{"compound": "Co3 Ge2 Si1 Ti3", "space_group": "P-6", "system": "(10-10) biaxial strain, ε = +1.5%", "method": "GGA-PBEsol", "magnetization M [μB/atom]": 0.00}
{"compound": "Pt1 Te4 V1", "space_group": "P2/m", "method": "PBE+D3(BJ)", "magnetization M [μB/atom]": 0.27}
{"compound": "pyrophanite (manganese(II) titanate)", "system": "+2% strain applied along the [0001] axis", "method": "GGA-PBEsol", "magnetization M [μB/atom]": 0.00}
{"compound": "MgMnVO4", "space_group": "Cmcm", "method": "PBE+U", "magnetization M [μB/atom]": 0.57}
{"compound": "Hf1 Se6 V1 Zr1", "space_group": "P3m1", "method": "PBE+D3(BJ)", "magnetization M [μB/atom]": 0.12}
{"compound": "Mo1 O6 V3", "space_group": "R3", "method": "SCAN", "magnetization M [μB/atom]": 0.61}
{"compound": "La1 Mn1 P1 S1", "space_group": "P4/nmm", "method": "GGA-PBEsol", "magnetization M [μB/atom]": 0.42}
{"compound": "Co1 Fe1 Mn2", "space_group": "P4/mmm", "system": "-1% strain applied along the [001] axis", "method": "GGA-PBEsol", "magnetization M [μB/atom]": 1.74}
{"compound": "Co5 Fe6 V1", "space_group": "Cmmm", "system": "strained +6.75% in shear between [100] and [010]", "method": "optB88-vdW", "remark": "doubtful", "magnetization M [μB/atom]": 1.86}
{"compound": "Ce3 Cl3 O6 Ta1", "space_group": "P6_3/m", "system": "(0001) biaxial strain, ε = +0.8%", "method": "GGA-PBEsol", "magnetization M [μB/atom]": 0.15}
{"compound": "Cr1 Se2 Te2 V1", "space_group": "P-6m2", "system": "(0001) biaxial strain, ε = -3%", "method": "GGA-PBE", "magnetization M [μB/atom]": 0.13}
{"compound": "CoCu", "space_group": "P3m1", "system": "-0.5% biaxial strain in the (0001) plane", "method": "AM05", "magnetization M [μB/atom]": 0.80}
{"compound": "Cr2 Fe1 Mn3 O8", "space_group": "R-3m", "method": "PBE+U", "magnetization M [μB/atom]": 1.64}
{"compound": "Co9 Gd1 In4", "space_group": "I4/mcm", "method": "PBE+U", "magnetization M [μB/atom]": 0.28}
{"compound": "FePd", "space_group": "R-3m", "method": "GGA-PBE", "magnetization M [μB/atom]": 1.58, "measured": "FePd (alloy, Fm-3m): saturation moment per atom 1.685 μB (magnetic induction)"}
{"compound": "Cr2Si", "space_group": "P-3m1", "system": "-2.4% biaxial strain in the (11-20) plane", "method": "GGA-PBE", "remark": "doubtful", "magnetization M [μB/atom]": 0.55}